Calculated properties

AuV₁₃Mo₁₄O₇₇ [R3] | r2SCAN+rVV10 | magnetic moment per atom 0.0 μ_B/atom
MnTh2N3 [Immm] | r2SCAN+rVV10 | density ρ 10.85 g/cm^3 | E_coh per atom 6.73 eV/atom | D(EF) 0.243 per eV per atom; vs expt.: density 10.796 g/cm³ (from lattice constants)
Sr₂SiS₄ [P2₁/m] | r2SCAN+rVV10 | magnetic moment per atom 0.0 μ_B/atom
(103) Pt₁₁Ge₆ surface [P-4m2] | PBEsol | surface energy per unit area 1.2 J/m^2
beryllium orthosilicate [I-42d] | r2SCAN | shear elastic modulus 128 GPa | Young's modulus E 317 GPa; vs expt.: Be2SiO4 (R-3): shear modulus 98.9 GPa (isotropic average of measured elastic constants)
Li4TaN3 [Ibca], (001) surface | r2SCAN | surface energy per unit area 1.2 J/m^2
TlBa₆TiRu₄O₁₈ [P-3m1] | r2SCAN+rVV10 | shear elastic modulus 47 GPa | Young's modulus E 116 GPa
Ti₂GaAl₅Ge [I-4m2] | r2SCAN | magnetic moment per atom 0.0 μ_B/atom
strontium pyroantimonate [Fd-3m] | PBEsol | density ρ 5.90 g/cm^3 | formation energy ΔEcp relative to the most competing phases 69 meV per atom | D(EF) 0.20 per eV per atom
AgCuGa₂Te₂Se₂ [C2] | HSE06 | calculated lowest direct bandgap 1.19 eV | calculated band gap with SOC 1.03 eV
CsHf₄N₅ [R-3m] | r2SCAN | density ρ 11.05 g/cm^3 | formation energy ΔEcp relative to the most competing phases 74 meV per atom | E_coh per atom 6.63 eV/atom | D(EF) 0.17 per eV per atom
CaPbLaOF₅ [P3m1] | PBE0 | magnetic moment per atom 0.0 μ_B/atom
AlSiTe₃ [R-3] | HSE06+D3 | calculated lowest direct bandgap 1.80 eV | calculated band gap with SOC 1.51 eV | density ρ 5.44 g/cm^3 | formation energy ΔEcp relative to the most competing phases -67 meV per atom
(112) LaNiGa₃ surface [I4mm] | r2SCAN | H₂O adsorption energy ΔE_ads in the molecular state from r2SCAN -0.75 eV
Cu₄Mg₈Al₃SiSe₁₆ [Cmm2] | r2SCANh | calculated band-gap energy 1.3 eV
Sc₂SnO [P3₁21] | r2SCAN | density ρ 4.46 g/cm^3 | formation energy ΔEcp relative to the most competing phases 84 meV per atom | E_coh per atom 5.49 eV/atom | D(EF) 0.06 per eV per atom
NaSn₂F₉ [P-3c1] | DD-r2SCANH with spin-orbit coupling | DD-r2SCANH minimum direct gap minus fundamental gap 0.00 eV
Sc₂Nb₃Si₄ [P4₁2₁2] | r2SCAN | density ρ 5.28 g/cm^3 | formation energy ΔEcp relative to the most competing phases -86 meV per atom | E_coh per atom 5.99 eV/atom | D(EF) 0.34 per eV per atom
Mg₂SiS₂O₆F₈ [C2/m] | HSE06 | calculated lowest direct bandgap 8.45 eV
BaPbS₄ [I4] | r2SCANh | V/N 26 Å3/atom
Sc₃Hf₆Co₈ [P4/m] | r2SCAN | density ρ 10.12 g/cm^3 | formation energy ΔEcp relative to the most competing phases 51 meV per atom | E_coh per atom 5.51 eV/atom | D(EF) 0.44 per eV per atom
Ge₃TeSe₂ [Pnma] | r2SCAN | calculated band-gap energy 0.7 eV
Ba₅B₁₈ [P4/mmm] | r2SCAN+rVV10 | magnetic moment per atom 0.0 μ_B/atom
(20-23) CaYGa₄ surface [P6/mmm] | r2SCAN | surface energy per unit area 1.1 J/m^2